Calculated properties

At the HSE06@PBE level, ordered Ga0.25Al0.75N (I-42m) ((100) plane strained biaxially by -3%) shows a calculated smallest valence-to-conduction band gap at the same k-point of 4.513 eV. Measurements on Ga0.25Al0.75N (alloy, wurtzite, P63mc) find a band gap of 5.25 eV (film, 300 K, deep-UV photoluminescence).
At the DFT (PBE) level, anti-NiAs-type NbN ((0001) plane strained biaxially by +2%) (remark: without LO-TO splitting) shows a top zone-centre optical mode of 623 cm⁻¹.
According to DFT (LDA), ordered Al0.5Ga0.5P (P-4m2) has a formation energy from the elements of -0.50 eV/atom.
At the PET-OMat-S (machine-learned potential) level, Cd1 In2 (Fm-3m) (remark: without LO-TO splitting) shows a top zone-centre optical mode of 98 cm⁻¹.
According to PET-OMat-S (machine-learned potential), Mo1 N1 Ti1 (P3m1) has a lowest q = 0 optical phonon frequency ν_opt (minus sign if imaginary) of 169.7 cm⁻¹.
According to PBE0, Al1 N4 Sc1 Y2 (Cmmm) (same cell size and shape as ScIn2AlN4) has a calculated Eg of 1.88 eV.
According to HSE06@PBE, antifluorite Li2Se ((001) plane strained biaxially by +1%) has a calculated smallest valence-to-conduction band gap at the same k-point of 4.316 eV.
At the DFT (PBE) level, Cu3Au-type PtCu3 (4.5 GPa) shows a mean atomic volume of 12.7 A^3/atom.
According to DFT (PBE), Ag1 Rh1 (P4/mmm) (remark: doubtful) has a net magnetization of 0.32 μ_B/atom.
According to SevenNet-0 (machine-learned potential), Ta2NbCN2 (P3m1) has a formation energy from the elements of -0.72 eV/atom.
At the DFT (PBEsol) level, ordered ZnS0.5Te0.5 (P-4m2) ((001) plane strained biaxially by +3%) shows a mean atomic volume of 23.8 A^3/atom.
At the DFT (r2SCAN) level, CsCl-type ScAg (+3% [001] uniaxial strain, lateral dimensions fixed) shows a resistivity–mean free path product in the basal plane of 10.57 10⁻¹⁶ Ω m², a ρλ along the c-axis of 9.675 10⁻¹⁶ Ω m², a ΔE vs. the undeformed cell of 6.110 meV/atom and a stress along the uniaxial loading direction (positive for tension) of 3.212 GPa.